rSCAN run on CuAu-ordered InGaSb2 (P-4m2), +1% biaxial strain in the (001) plane finished: theoretical band-gap energy = 0.00 eV [experiment: unstrained Ga0.5In0.5Sb (alloy, F-43m): band gap 0.43 eV]
HSE06@PBE run on monoclinic InGa₃P₃As (#8), -3% biaxial strain in the (001) plane, other dimensions held finished: theoretical band-gap energy = 1.77 eV
DFT-PBEsol run on monoclinic Sn₆SSe₃Te₂ (#12), +2.4% biaxial strain in the (001) plane finished: theoretical band-gap energy = 0.00 eV
r2SCAN+rVV10 run on hexagonal CrPCl (#187), at 2 GPa finished: theoretical band-gap energy = 0.00 eV
DFT (r2SCAN) run on Hf₃Zr₂S₁₀, two-dimensional crystal, +1% uniaxial strain along a shortest lattice vector finished: theoretical band-gap energy = 1.60 eV
DFT-PBEsol run on monoclinic FeCl₂ (#12), +1% uniaxial strain along [010] (remark: not the ground state) finished: theoretical band-gap energy = 0.00 eV
HSE06@PBE run on orthorhombic Ca₃GeS (#74), -3% uniaxial strain along [010] finished: theoretical band-gap energy = 0.96 eV
LAK run on PbGeO3 (Cm), +2% uniaxial strain along [100] finished: theoretical band-gap energy = 0.50 eV [experiment: PbGeO3 (phase not stated): optical gap 3.94 eV (powder, nanostructure, flower-like microstructures of nanorods 100-300 nm wide, optical absorption edge)]
PBE+D3 run on K2AgGaF6 (Fm-3m), on the lattice of K2AgInF6 finished: theoretical band-gap energy = 2.34 eV
DFT (r2SCAN) run on orthorhombic Ti₅V₃Si₈ (#65), +1% uniaxial strain along [001] finished: theoretical band-gap energy = 0.00 eV
DFT (LDA) run on orthorhombic BiVO₄ (#65), on the lattice of InVO4 finished: theoretical band-gap energy = 0.00 eV
PBE0@PBE run on cubic Tl₂SnCl₆ (#225), on the lattice of K2SnCl6 finished: theoretical band-gap energy = 4.40 eV
r2SCAN0 run on Na2WO4 (Fd-3m) finished: theoretical band-gap energy = 7.88 eV
HSE06@PBE run on Sn3MgO4, sheet finished: theoretical band-gap energy = 3.49 eV
PW91 run on tetragonal CdZn₄Se₅ (#119) finished: theoretical band-gap energy = 0.87 eV [experiment: Cd0.2Zn0.8Se (alloy, zincblende, F-43m): band gap 2.37 eV (film, 300 K, spectroscopic ellipsometry)]
vdW-DF-cx run on orthorhombic NaLaZr₂O₆ (#38) finished: theoretical band-gap energy = 3.16 eV
revPBE+D3(BJ) run on GeSi5N8 (R-3m) finished: theoretical band-gap energy = 2.47 eV
HSE06@PBE run on ZnGa₂O₄ spinel, +3.6% uniaxial strain along [111], other dimensions held finished: theoretical band-gap energy = 3.91 eV
DFT-PBEsol run on tetragonal TaVS₅ (#107), at 2 GPa finished: theoretical band-gap energy = 0.00 eV
DFT-PBE run on hexagonal Pd₃Ru₃GeSi₂ (#174) finished: theoretical band-gap energy = 0.00 eV
hybrid DFT (HSE06) run on orthorhombic BaSnO₃ (#65), on the lattice of PbSnO3 finished: theoretical band-gap energy = 2.43 eV [experiment: unstrained BaSnO3 (perovskite, Pm-3m): band gap 3.1 eV]
RPBE run on trigonal Cs₂HfCdBr₆ (#164) finished: theoretical band-gap energy = 0.00 eV
revPBE run on rock-salt ZrN (Fm-3m), +0.75% uniaxial strain along [001] finished: theoretical band-gap energy = 0.00 eV [experiment: unstrained ZrN (Fm-3m): band gap 0 eV (a metal, no gap)]
HSE06@PBE run on Ga3PAs2 (P3m1) finished: theoretical band-gap energy = 1.29 eV